Computed values

CuAu-ordered Ga0.5Al0.5N was studied in HSE03, where its calculated minimum direct energy gap equals 4.109 eV.

Within DFT-LDA, NbTiTe4 [P-6m2] (at 4 gigapascals) is found to have an electronic density of states near the Fermi level (within about 0.2 eV) of 0.870 states/eV per atom.

Ni2InSb [Pmn21] was studied in GGA-PBEsol, where its maximum distance from Sb to its first-shell neighbors equals 2.636 angstrom.

Ge3N4 [P31c] was studied in PET-MAD-S 1.6+D3(BJ) (machine-learned potential), where its average volume per atom equals 12.3 A^3/atom.

Within MACE-MPA-0 (machine-learned potential), MgPd2Sr2 [C2/c] (remark: without LO-TO splitting) is found to have a highest-frequency Γ mode without LO–TO splitting of 230 1/cm.

C54 Al2Ru (-1% strain applied along the [100] axis) was studied in PET-MAD-S 1.6 (machine-learned potential), where its wavenumber of the lowest-lying optical phonon at the Brillouin zone centre (negative if imaginary) equals 129.6 1/cm.

Within HSE03, LiBiHf2O6 [P4/mmm] is found to have a calculated band-gap energy of 2.93 eV.

Within GGA-PBEsol, Cu2CsBr3 [Cmcm] is found to have a unit-cell parameter a of 10.38 angstrom, a unit-cell parameter b of 12.67 angstrom, a unit-cell parameter c of 5.226 angstrom, a ρ of 4.829 g/cm^3, a mean nearest-neighbour distance of 2.616 angstrom and a minimum first-shell distance around Cu of 2.397 angstrom. As measured, it has a = 9.871, b = 12.348, c = 5.813 Å (diffraction, on the paper's own axes).

NbHg6 [Fm-3m] was studied in GGA-PBEsol, where its electronic density of states near the Fermi level (within about 0.2 eV) equals 0.888 states/eV per atom.

GaInPAs [P3m1] (at 2 gigapascals) was studied in PET-OMAD-S (machine-learned potential) (remark: without LO-TO splitting), where its highest-frequency Γ mode without LO–TO splitting equals 322 1/cm.

1T-TiSe2 (at 2 gigapascals) was studied in DFT-LDA, where its electronic density of states near the Fermi level (within about 0.2 eV) equals 0.319 states/eV per atom and its average Fermi velocity equals 4.736 10⁵ m/s.

NbRuBa2O6 [P4/mmm] was studied in MACE-MPA-0 (machine-learned potential), where its elastic stiffness c44 equals 76.66 GPa, its Voigt-Reuss-Hill Poisson ratio ν_VRH equals 0.302, its polycrystalline longitudinal sound velocity equals 6.111 km/s, its polycrystalline transverse sound velocity equals 3.254 km/s and its θD from elastic constants equals 448.6 K.

Within MACE-MPA-0 (machine-learned potential), Cu6S4SeTe [P3m1] is found to have an average volume per atom of 19.6 A^3/atom.

FePtPd2 [F-43m] (on the lattice of FePtNi2) was studied in GGA-PBEsol, where its mean nearest-neighbour distance equals 2.479 angstrom and its average Pd-site bond length (8 nearest neighbors) equals 2.479 angstrom.

Within GGA-PBE, Ni [Fm-3m] is found to have a net magnetization of 0.65 Bohr magnetons per atom. Experiment gives it a saturation moment per atom of 0.6 μB (bulk value).

MoWS3Se [P3m1] (ε_biax = +0.8% in the (0001) plane) was studied in GFN1-xTB (tight binding) (remark: doubtful: the gap is so narrow that the bands may be crossed or inverted), where its calculated band-gap energy equals 0.04 eV.